First-principles data

TaGaO$_{4}$ in Cmmm, No. 65 (+3% uniaxial strain along [100]) was studied in DD-r²SCANH, where its calculated minimum vertical band gap equals 3.984 eV.
Al$_{2}$AgNi in Fm$\bar{3}$m, No. 225 was studied in DFT (PBEsol), where its DOS within ~0.2 eV of E$_{F}$ equals 0.235 states/eV per atom, its mean carrier speed at the Fermi energy equals 10.54 10⁵ m/s, its Hill-averaged shear modulus G$_{H}$ equals 42.47 GPa, its E$_{VRH}$ equals 115.8 GPa, its elastic stiffness coefficient c$_{11}$ equals 164.7 GPa and its elastic stiffness coefficient c$_{12}$ equals 130.5 GPa.
Ba3MoO6 in C2/m (+2% biaxial strain in the (010) plane) was studied in r²SCAN+D3(BJ), where its average volume per atom equals 17.0 Å³ per atom.
Within HISS, Cu$_{2}$PdCa in R3m, No. 160 is found to have a calculated band gap of 0.00 eV.
In2GaSb3 in Cmc21 was studied in HSEsol, where its calculated band gap equals 0.23 eV.
Within DFT (r2SCAN), Ta5NbN6 in P-62m is found to have an average volume per atom of 10.6 Å³ per atom.
ZnRu$_{2}$V in P4/mmm, No. 123 (-0.5% uniaxial strain along [110]) was studied in MS-B86bl, where its DOS within ~0.2 eV of E$_{F}$ equals 0.672 states/eV per atom, its mean carrier speed at the Fermi energy equals 3.567 10⁵ m/s, its total energy per atom referenced to zero strain equals 0.348 meV atom⁻¹ and its uniaxial tensile stress (negative in compression) equals -1.626 GPa.
Within HSE12, WHf$_{3}$O$_{8}$ in Immm, No. 71 (on the lattice of Ir3WO8) (remark: doubtful) is found to have a calculated band gap of 1.07 eV.
Within mBJ, Zn$_{3}$BeS$_{3}$Se in R3m, No. 160 is found to have a hole effective mass m$_{h}$* harmonically averaged over directions of 0.586 m₀.
Within DFT-LDA, HfSn2 in Cmcm (-2.25% biaxial strain in the (001) plane, other dimensions held) is found to have a calculated band gap of 0.00 eV.
Within DFT (PBEsol), ZnRu$_{2}$W in Fm$\bar{3}$m, No. 225 (at 10 GPa) is found to have a DOS within ~0.2 eV of E$_{F}$ of 0.153 states/eV per atom and a mean carrier speed at the Fermi energy of 5.393 10⁵ m/s.
MoCrLa$_{2}$O$_{8}$ in C2, No. 5 (+3% uniaxial strain along [001], other dimensions held) was studied in DFT (PBEsol), where its mean NN distance equals 1.897 Å, its smallest first-neighbour distance of molybdenum equals 1.784 Å and its longest Mo–X distance (X = first-shell neighbor) equals 1.804 Å.
HgCa$_{2}$O$_{3}$ in R$\bar{3}$m, No. 166 was studied in MACE-MPA-0 (machine-learned potential), where its formation energy from the elements equals -2.27 eV/atom.
Within hybrid DFT (HSE06), V2CGa in P63/mmc (remark: doubtful: it includes the strain energy of another functional's geometry) is found to have a formation energy from the elements of -0.64 eV/atom.
ZnSr$_{4}$ in Pm$\bar{3}$m, No. 221 was studied in WC (remark: doubtful), where its DOS within ~0.2 eV of E$_{F}$ equals 1.022 states/eV per atom.
zincblende LiI in F$\bar{4}$3m, No. 216 was studied in DD-r²SCANH, where its calculated minimum vertical band gap equals 6.761 eV. As measured, LiI (rock salt, Fm-3m) has a band gap of 6.1 eV (mostly low-temperature values).
HgBe4S5 in I-4m2 was studied in hybrid DFT (HSE06), where its calculated band gap equals 3.15 eV.
Within DFT (PBEsol), ZnHg$_{3}$SnS$_{5}$ in R3m, No. 160 (remark: without LO-TO splitting) is found to have an ω$_{max}$(Γ) of 309 1/cm.
Within hybrid DFT (HSE06), Ta$_{2}$Se$_{3}$ in P2$_{1}$/m, No. 11 (-3% biaxial strain in the (010) plane) is found to have an average volume per atom of 19.2 Å³ per atom.
Within PET-OMAD-S (machine-learned potential), VCsOBr$_{4}$ in C2, No. 5 is found to have a Debye temperature from elastic wave velocities of 105.6 K.
Ir$_{4}$CaSrGe$_{4}$ in Cmmm, No. 65 was studied in PET-OMat-S (machine-learned potential) (remark: without LO-TO splitting), where its ω$_{max}$(Γ) equals 259 1/cm.
GaAl$_{3}$Fe$_{4}$Ge$_{4}$ in I4mm, No. 107 was studied in DFT (r2SCAN), where its DOS within ~0.4 eV of E$_{F}$ equals 0.547 states/eV per atom, its highest Gamma-point phonon wavenumber of the calculated cell equals 371.3 1/cm and its alloy formation enthalpy from the P4/nmm parent compounds FeAlGe and FeGaGe equals -0.398 meV atom⁻¹.
PbGe in Cm, No. 8 (on the lattice of SnGe) was studied in DFT (r2SCAN), where its softest optical mode frequency at q = 0 (negative if unstable) equals 13.41 1/cm.
Zn$_{2}$Mg$_{2}$S$_{3}$Se in Pm, No. 6 (-1.6% uniaxial strain along [010]) was studied in DFT (PBEsol), where its average volume per atom equals 21.5 Å³ per atom.
Within vdW-DF, GaNi$_{2}$Cu$_{2}$Zr in Imm2, No. 44 (+0.5% biaxial strain in the (001) plane) is found to have a DOS within ~0.2 eV of E$_{F}$ of 0.722 states/eV per atom.
Within SCAN+rVV10, Hg2SnGeSb4 in I-4 is found to have a calculated band gap of 0.00 eV.
In$_{4}$GeBi$_{2}$S in I$\bar{4}$2m, No. 121 was studied in hybrid DFT (HSE06), where its formation energy from the elements equals -0.12 eV/atom.
ZrGeO$_{4}$ in Cmmm, No. 65 (-0.75% uniaxial strain along [100]) was studied in DFT (r2SCAN), where its average volume per atom equals 11.1 Å³ per atom. In the lab, unstrained ZrGeO4 (I41/a) shows a volume of 10.41 Å³/atom (diffraction).
Ga$_{5}$In$_{2}$P$_{6}$Sb in R3m, No. 160 was studied in PET-OMAD-S (machine-learned potential), where its average volume per atom equals 22.7 Å³ per atom.
Within MACE-MPA-0 (machine-learned potential), TaHfCa$_{2}$Sb$_{4}$ in P2/m, No. 10 is found to have a formation energy from the elements of -0.51 eV/atom.
ReGe in P2$_{1}$3, No. 198 was studied in DFT (r2SCAN), where its formation energy from the elements equals 0.16 eV/atom.
Within GAM, V in Im-3m (started as R-3m) is found to have an average volume per atom of 13.6 Å³ per atom. When it is measured, the volume is 13.82 Å³/atom (diffraction).